DFT results

GaBP2 (Cmmm) by DFT (PBEsol) => cell volume per atom 16.4 Å^3/atom
CoMgB (P4/nmm) by r2SCAN meta-GGA => cell volume per atom 11.5 Å^3/atom
Ca3ScTi2O9 (P-3m1) by HSE06 hybrid DFT => cell volume per atom 12.1 Å^3/atom
Pt2CuAl5 (Cmmm) by EAM (force field) (remark: doubtful: it relaxed to a cell whose proportions differ from the given one's by over 8%) => cell volume per atom 15.1 Å^3/atom
Rh4Ti4As3P (P-43m) by PET-OMAD-S (machine-learned potential) => cell volume per atom 16.2 Å^3/atom
TiNi2Sn (Fm-3m) by DFT (PBEsol) => cell volume per atom 13.8 Å^3/atom; vs lab value: volume = 14.11 Å³/atom (diffraction)
Cu2AgAsSe4 (Fmm2) by DFT (PBEsol) => cell volume per atom 22.3 Å^3/atom
Co2PtTi (P2_1/m) by r2SCAN meta-GGA => cell volume per atom 13.1 Å^3/atom
Sn3Si3N8 (Cc) by HSE06 hybrid DFT => cell volume per atom 13.3 Å^3/atom
ZnCa (Pm-3m) by r2SCAN+rVV10 => cell volume per atom 24.0 Å^3/atom
ordered Hf0.5Zr0.5Ag (Cmm2) by PET-OMat-S (machine-learned potential) => cell volume per atom 20.0 Å^3/atom
TaPt4 (I4/m) by DFT (PBEsol) => cell volume per atom 15.3 Å^3/atom
Cd3Ag2Au4 (C2/m) by HSE06 hybrid DFT => cell volume per atom 18.4 Å^3/atom
Sn2SrRb2Se4 (C2/m) by r2SCAN meta-GGA => cell volume per atom 33.4 Å^3/atom
GaIn2Rh2La3 (Amm2) by vdW-DF3-opt1 => cell volume per atom 24.3 Å^3/atom
Cd2Mg (Fmmm) by PET-OMat-S (machine-learned potential) => cell volume per atom 22.0 Å^3/atom